trigonal Al3 As2 Sb1 (P31m, trigonal) / DFT-r2SCAN / theoretical band gap: 1.3 eV
tetragonal Fr2 Li1 Na1 Se2 (P-4m2, tetragonal), lattice parameters set to Fr<sub>2</sub>NaLiTe<sub>2</sub> values / SOGGA11-X / theoretical band gap: 3.6 eV
antifluorite dimagnesium carbide / M05-2X / theoretical band gap: 3.8 eV
monoclinic Cd3 I3 Sb1 (Pm, monoclinic) / DFT-r2SCAN / theoretical band gap: 1.2 eV
triclinic F2 H3 N1 O1 S1 Si1 (P-1, triclinic), at 0.5 gigapascals / B1WC / theoretical band gap: 7.0 eV
triclinic C<sub>2</sub>H<sub>6</sub>N<sub>10</sub>S<sub>2</sub> (P-1, triclinic) / optB88-vdW / theoretical band gap: 2.2 eV
rhombohedral In1 Sc1 Se2 (R-3m, rhombohedral), lattice parameters set to DyInSe<sub>2</sub> values / DFT-HSE06 / theoretical band gap: 0.9 eV
orthorhombic Cu2 Hg1 S2 Se2 Sn1 (Fmm2, orthorhombic), +1.6% (001) biaxial strain / DFT-r2SCAN (remark: doubtful: the gap is so narrow that the bands may be crossed or inverted) / theoretical band gap: 0.1 eV
orthorhombic mercury oxide / HSE06+D3(BJ) / theoretical band gap: 2.2 eV; vs experiment: band gap 2.19 eV (powder, photoconductivity)
orthorhombic As2 Nd1 Pd2 Sr1 (Imm2, orthorhombic) / DFT-HSE06 / theoretical band gap: 0.0 eV
monoclinic Ge1 Hf1 N2 O1 (Cc, monoclinic), -1.5% (001) biaxial strain / DFT (LDA) / theoretical band gap: 3.4 eV
monoclinic O8 Sr2 Zr3 (C2/m, monoclinic) / DFT-HSE06 / theoretical band gap: 5.6 eV
orthorhombic F5 H1 Hf1 K2 (Amm2, orthorhombic), at 16 gigapascals / MS1 / theoretical band gap: 6.1 eV
monoclinic Ag1 Au1 Ga4 Pt2 (Pm, monoclinic), +2% (010) biaxial strain / HISS+SOC / theoretical band gap: 0.0 eV
C6H10Cl4N4Sn (P-1), at 4 GPa / HSE06+D3 / theoretical band gap: 2.2 eV
tetragonal Nb1 Sn4 (I-42m, tetragonal), lattice parameters set to VSn<sub>4</sub> values / DFT-r2SCAN / theoretical band gap: 0.0 eV
FePdAl2 (P4/mmm) / DFT-HSE06 / theoretical band gap: 0.0 eV
hexagonal Ni4 Pd1 Sr1 (P-6m2, hexagonal) / PBEsol+DMFT / theoretical band gap: 0.0 eV
tetragonal Li2 Mn1 Se4 Si1 (I-42m, tetragonal) / DFT-PBEsol / theoretical band gap: 1.0 eV
orthorhombic Bi<sub>2</sub>S<sub>3</sub> (bismuth trisulfide) (Pccn, orthorhombic), +1.6% (001) biaxial strain / optB88-vdW / theoretical band gap: 1.6 eV; vs experiment: unstrained Bi2S3 (orthorhombic, Pnma): band gap 1.3 eV
2H β-CuCNS, uniaxially strained by -1.5% along [11-20] / DD-r2SCANH / theoretical band gap: 4.1 eV; vs experiment: unstrained CuCNS (P63mc): band gap 3.6 eV
MnFe14Al (Cmmm), +1% uniaxial strain along [001] / DFT-PBEsol / theoretical band gap: 0.0 eV
ilmenite magnesium metatitanate, uniaxially strained by -4.5% along [0001] / mBJ / theoretical band gap: 4.5 eV; vs experiment: unstrained MgTiO3 (R-3): band gap 3.7 eV (298 K)
monoclinic Ca2 O8 Si3 (C2/m, monoclinic), -1% (001) biaxial strain / B3PW91 / theoretical band gap: 6.7 eV